## MgNa₂Se₂ (space group Ibam)
PBEsol+D3(BJ) results
volume per atom: 23.6 Å³ per atom

## SnAlSr (space group P6̄m2), lattice fixed to that of SrAlGe
r2SCAN results
lowest zone-center optical phonon frequency (negative if imaginary): -79.44 cm^-1

## vacancy-ordered double perovskite SnCs₂Cl₆ (space group Fm3̄m), under biaxial strain of +0.75% in the (001) plane
AM05 results
volume per atom: 34.1 Å³ per atom
expt.: unstrained SnCs2Cl6 (Fm-3m): volume 30.97 Å³/atom (diffraction)

## FeBrCl (space group P4/nmm)
PBE results
maximum spin magnetic moment on a single atom: 3.540 Bohr magnetons

## Sn₅S₂SeTe₂ (space group I4mm), pressure: 6 GPa
PBE results
relative change in volume ΔV/V_0: -12.08 %

## Al₃GaN₄ (space group P4̄3m), under biaxial strain of -1% in the (001) plane
WC results
theoretical bandgap energy: 3.25 eV
expt.: Al0.75Ga0.25N (alloy, wurtzite, P63mc): band gap 5.25 eV (film, 300 K, deep-UV photoluminescence)

## TiSnPb₂O₆ (space group Fm3̄m)
PBE+U results
volume per atom: 13.4 Å³ per atom

## GeS2, sheet, +3% uniaxial strain in its plane, at right angles to a shortest lattice vector
PBEsol results
EA: 4.50 eV